PtNi5 in Pmmm, -2% uniaxial strain along [001] | GGA-PBE | longest Pt–neighbour distance in the first coordination sphere 2.601 angstrom | strain averaged over the two transverse directions 0.664 %
Sb2S3 in C2/m, -4.5% uniaxial strain along [100] | PBE+D3(BJ) | volume per atom 23.7 Å³/atom; vs experimental value: unstrained Sb2S3 (Pnma): volume 24.30 Å³/atom (diffraction)
trigonal HfSSe in P3m1 | HSE06@PBE | calculated energy gap 1.34 eV
hexagonal GaB$_5$N$_6$ in P$\bar{6}$2m, (11$\bar{2}$0) in-plane biaxial strain of -0.8% | GFN1-xTB (tight binding) (remark: doubtful: it relaxed to a cell whose proportions differ from the given one's by over 8%) | hole effective mass (harmonic mean over directions) 1.254 m_e | strain energy 1.170 meV atom⁻¹ | average in-plane stress (tensile positive) -2.235 GPa
alpha-PbSnF$_4$ | HSE | calculated energy gap 4.25 eV; vs experimental value: PbSnF4 (fluorite, Fm-3m): band gap 3.5 eV (quenched to room temperature)
hexagonal Li$_3$Sb in P6$_3$/mmc, pressurized to 1.5 GPa | LDA (VWN) | calculated energy gap 0.36 eV; vs experimental value: Li3Sb (α, Na3As type, P63/mmc) at ambient pressure: band gap 1.0 eV (thermal gap, approximate)
tetragonal Cd$_3$S$_2$Se in I$\bar{4}$m2 | GGA-PBEsol | elastic stiffness c33 70.14 GPa | elastic stiffness c44 24.28 GPa | Poisson's ratio (Voigt–Reuss–Hill average) 0.370 | longitudinal acoustic velocity (polycrystalline average) 3.963 km s⁻¹ | transverse acoustic velocity v$_T$ in polycrystalline form 1.803 km s⁻¹ | Debye temperature from elastic constants 204.4 K
rhombohedral Ga$_3$Al$_2$As$_5$ in R3m | GGA-PBEsol | hole effective mass (harmonic mean over directions) 0.131 m_e
trigonal WSiGe in P3$_2$12 | MACE-MPA-0 (machine-learned potential) | elastic stiffness c44 129.8 GPa | Poisson's ratio (Voigt–Reuss–Hill average) 0.275 | longitudinal acoustic velocity (polycrystalline average) 6.275 km s⁻¹ | transverse acoustic velocity v$_T$ in polycrystalline form 3.497 km s⁻¹ | Debye temperature from elastic constants 478.9 K
Si-I | GGA-PBEsol | calculated energy gap 0.47 eV; vs experimental value: band gap 1.12 eV (diamond structure)
trigonal ZrTiSe$_4$ in P$\bar{3}$m1, in the unit cell of ZrSnSe$_4$ | PBE+D3(BJ) (remark: doubtful) | near-Fermi-level density of states (DOS, window half-width ≈ 0.4 eV) 0.260 states/eV per atom
trigonal Ga$_2$CS in P3m1 | GW (G₀W₀@LDA) | calculated smallest direct gap 1.689 eV
Mg2SeSO8 in Amm2 | mBJ | hole effective mass (harmonic mean over directions) 2.622 m_e
cubic Mo$_6$AlSi in Pm$\bar{3}$ | GGA-PBE | near-Fermi-level density of states (DOS, window half-width ≈ 0.2 eV) 0.512 states/eV per atom
cristobalite-type BAsO$_4$, (110) in-plane biaxial strain of -1.5% | GGA-PBEsol (remark: without LO-TO splitting) | highest-frequency Γ mode without LO–TO splitting 942 cm-1
rhombohedral CdPO$_3$ in R3, +2.4% axial strain along [0001] at fixed cross-section | SevenNet-l3i5 (machine-learned potential) | strain energy 0.773 meV atom⁻¹ | σ$_{uniaxial}$ (tensile > 0) 0.554 GPa
orthorhombic ZnSnCSe in I2$_1$2$_1$2$_1$, uniaxially strained by -0.75% along [010] | r2SCAN+D3(BJ) | calculated energy gap 0.23 eV
SnSi3Ge4 in P-4m2 | GFN1-xTB (tight binding) | lowest Γ-point phonon frequency excluding acoustic modes (imaginary reported as negative) 40.66 cm-1
orthorhombic Ti$_2$Hf$_3$Nb$_2$C$_7$ in Imm2 | PET-MAD-S 1.6 (machine-learned potential) | volume per atom 11.4 Å³/atom
chalcopyrite AgGaSe$_2$ | r²SCAN | B$_0$ 58 GPa; vs experimental value: bulk modulus 59.8 GPa (chalcopyrite)
rhombohedral Sr$_3$Mn$_{10}$O$_{17}$ in R$\bar{3}$m | PBE+U | volume per atom 12.9 Å³/atom
hexagonal WS$_2$ in P6$_3$/mmc, +1.5% axial strain along [1$\bar{1}$00] at fixed cross-section | HSE06@PBE | calculated energy gap 1.34 eV; vs experimental value: WS2 (layered van der Waals crystal, P63/mmc): band gap 1.4 eV (300 K, ionic liquid-gated ambipolar transistor transfer curves)
hexagonal NbAs in P6$_3$mc | GGA-PBE | Fermi-surface average of v$_F$ 1.822 10⁵ m/s
rhombohedral SiC in R$\bar{3}$m | GGA-PBE (remark: without LO-TO splitting) | highest-frequency Γ mode without LO–TO splitting 878 cm-1; vs experimental value: SiC (3C (zinc blende), F-43m): highest zone-centre phonon 797.5 cm⁻¹ (292 K, FTIR reflectance)